MgCdZn2Te4 (P-42m) by SevenNet-0 (machine-learned potential) => average volume per atom 32.3 A^3/atom
BaRhAsO₆ (#149) by HSE06 hybrid DFT => average volume per atom 14.1 A^3/atom
TiCoSb (titanium cobalt antimonide) (#129) by SevenNet-l3i5 (machine-learned potential) => average volume per atom 17.0 A^3/atom
AgCuIn₂S₂Te₂ (#5) by r2SCAN+D4 => average volume per atom 26.8 A^3/atom
CaGeIn₄O₈ (#160) by DFT (PBEsol) => average volume per atom 13.8 A^3/atom
TeBr₃ (#8) by DFT-LDA => average volume per atom 30.7 A^3/atom
L12 Pt₃Ga (#221) by HSE06 hybrid DFT => average volume per atom 14.8 A^3/atom; vs experimental value: Pt3Ga (P4/mbm): volume = 14.76 Å³/atom (diffraction)
rock-salt strontium selenide (#225) by LDA+SOC => average volume per atom 28.9 A^3/atom; vs experimental value: volume = 30.23 Å³/atom (diffraction)
Cu2HgSiSeTe3 (Cm) by HSE06 hybrid DFT => average volume per atom 26.8 A^3/atom
Nb₃W₂Mo (#38) by SCAN+rVV10 => average volume per atom 16.4 A^3/atom
SrZn2Y (Fm-3m) by PET-OMat-S (machine-learned potential) => average volume per atom 25.8 A^3/atom
In₃SeS (#10) by PET-OMAD-S (machine-learned potential) => average volume per atom 24.7 A^3/atom